Calculated properties

Ba3CaSn2O9 (space group P-3m1) by MACE-MPA-0 (machine-learned potential) => formation energy -2.29 eV/atom
Co3Ni3Cu (space group Cm, monoclinic) by SevenNet-l3i5 (machine-learned potential) => formation energy 0.01 eV/atom
ScSiO (space group R-3m, rhombohedral) by MACE-MPA-0 (machine-learned potential) => K0 69 GPa
normal spinel magnesium aluminium oxide, (110) biaxial strain, ε = -0.5% by HSE06+BSE => 589 nm refractive index with excitonic contributions included 1.806; vs experimental value: unstrained MgAl2O4 (spinel, Fd-3m): refractive index 1.719 (at 589 nm, natural mineral)
delafossite CuScO2 (space group R-3m) by hybrid DFT (HSE06) => elastic stiffness c33 385.0 GPa, elastic stiffness c44 20.90 GPa, Poisson's ratio (Voigt–Reuss–Hill average) 0.346, polycrystalline longitudinal sound velocity 6.845 km/s, vt (polycrystal) 3.321 km/s, Debye temperature (elastic) 475.2 K
Hf2MoSiC4 (space group P3m1, trigonal) by MACE-MPA-0 (machine-learned potential) => formation energy 0.01 eV/atom
NaCl-type stannous selenide, starting from the Pmmn structure by MACE-MPA-0 (machine-learned potential) (remark: doubtful: it includes the strain energy of another functional's geometry) => energy relative to the Cmcm phase -6.63 meV per atom
YbPdAs (space group P-62m, hexagonal), 2 GPa by LDA (VWN) => electronic DOS in a window of about ±0.2 eV centered on the Fermi energy 2.259 states/eV per atom
NbW2CrN2 (space group P4mm, tetragonal) by MACE-MPA-0 (machine-learned potential) => formation energy -0.45 eV/atom
Mn3Pt (space group P-4m2), -0.8% uniaxial strain along [100] by SevenNet-0 (machine-learned potential) (remark: doubtful) => atomic volume 12.7 Å3/atom; vs experimental value: unstrained Mn3Pt (Pm-3m): volume 14.08 Å³/atom (diffraction)
Ba2Co3O5 (space group Immm, orthorhombic) by DFT (r2SCAN) => formation energy -1.80 eV/atom
Sn2GeSeTe2 (space group P3m1, trigonal) by hybrid DFT (HSE06) => atomic volume 29.2 Å3/atom
Ca2Ni2O5 (space group P4/mmm, tetragonal), (110) biaxial strain, ε = +1.2% by PBEsol+DMFT => largest paramagnetic-state d-shell local moment at long times 0.528 μ_B, max. instantaneous d moment 1.350 μ_B, mass enhancement factor 3.000
Mg2Ga (space group C2/m, monoclinic) by mBEEF => theoretical E_gap 0.00 eV
Pd2Co3Pt2Ni (space group I-4m2, tetragonal), (100) biaxial strain, ε = +0.75% by EAM (force field) => energy relative to the unstrained structure 0.857 meV per atom, half-trace of the in-plane stress tensor (compression negative) 1.406 GPa
Al2SSe2 (space group I41md, tetragonal), -3.6% uniaxial deformation along [110], cell otherwise fixed by rSCAN => direction-averaged hole mass mh (harmonic mean) 0.620 m_e
Cs3GeSb3 (space group Cm, monoclinic) by MACE-MPA-0 (machine-learned potential) (remark: without LO-TO splitting) => highest-frequency Γ mode without LO–TO splitting 161 cm-1
Ti8InC4 (space group I4/m) by DFT (r2SCAN) => atomic volume 13.8 Å3/atom
Mg4Pt3Al (space group P4/mmm, tetragonal), with the lattice vectors of Mg4Pt3In by AM05 => electronic DOS in a window of about ±0.2 eV centered on the Fermi energy 0.329 states/eV per atom
Au5Al2 (space group C2/c, monoclinic), with the lattice vectors of Cd5Al2 by DFT (LDA) => electronic DOS in a window of about ±0.4 eV centered on the Fermi energy 0.347 states/eV per atom
TiWAs2 (space group Pmc21, orthorhombic) by PET-OMat-S (machine-learned potential) => frequency of the lowest Γ-point optical mode (negative values denote imaginary frequencies) 104.1 cm-1
CrNi5C2N2 (space group Cm, monoclinic) by DFT (LDA) => electronic DOS in a window of about ±0.2 eV centered on the Fermi energy 0.588 states/eV per atom
WMo3TiC5 (space group Amm2, orthorhombic) by DFT (PBEsol) => electronic DOS in a window of about ±0.2 eV centered on the Fermi energy 0.478 states/eV per atom
CsK2TlCl4 (space group P2/m), +1% biaxial strain in the (010) plane by DFT (r2SCAN) => atomic volume 34.7 Å3/atom